First-principles data

1. stishovite (SiO2) [P42/mnm]: HSE06@PBE computed lowest direct bandgap 7.308 eV [lab value: optical gap = 8.75 eV (single crystal, 290 K, optical absorption threshold)]
2. YTeF [P4/nmm], (100) surface, 8.1 Å film: PBE0@PBE computed lowest direct bandgap 2.850 eV
3. GeSiN2O [No. 4]: HSEsol computed lowest direct bandgap 5.376 eV
4. CsSrBr3 (cesium strontium bromide) [No. 62], (001)-oriented surface, 8.1 Å thick film: rSCAN computed lowest direct bandgap 4.786 eV
5. MgHfN2 [I-42d], (110) surface, 8.6 Å film: r2SCAN meta-GGA computed lowest direct bandgap 1.674 eV
6. Al3PAs2 [I-4m2]: PBE+D3 computed lowest direct bandgap 1.822 eV
7. orthorhombic palladium disulfide, sheet, 2L: rVV10 computed lowest direct bandgap 1.234 eV
8. InKS2 [No. 166], (11-20)-oriented surface, 7.9 Å thick film: PBE0@PBE computed lowest direct bandgap 4.191 eV
9. GeSiO4 [No. 20], (110)-oriented surface, 10.0 Å thick film: HSE06@PBE computed lowest direct bandgap 5.561 eV
10. cubic cadmium telluride, (110)-oriented surface, 11.7 Å thick film: MS2 computed lowest direct bandgap 1.488 eV [lab value: bulk CdTe (cubic, F-43m): band gap = 1.44 eV (direct)]
11. GaAlN2 [P-4m2], (100) surface, 4.7 Å film: DFT-LDA computed lowest direct bandgap 1.538 eV
12. AlBN2 [No. 156], (11-20)-oriented surface, 4.3 Å thick film: HSE06@PBE computed lowest direct bandgap 3.189 eV
13. GaInAl2O6 [No. 164]: revPBE computed lowest direct bandgap 3.105 eV
14. B20 RuGe [P213]: HSE06 hybrid DFT (remark: doubtful: the step to a band edge, which was taken from another method's bands, may not hold here) computed lowest direct bandgap 0.684 eV [lab value: band gap = 0.15 eV (B20 cubic, ceramic, electrical resistivity)]
15. AlGa5N6 [No. 157], (10-10)-oriented surface, 14.3 Å thick film: HSE06@PBE computed lowest direct bandgap 3.347 eV
16. Mg2SnO4 (magnesium orthostannate) [No. 55], (100)-oriented surface, 7.8 Å thick film: DFT (PBE) computed lowest direct bandgap 1.938 eV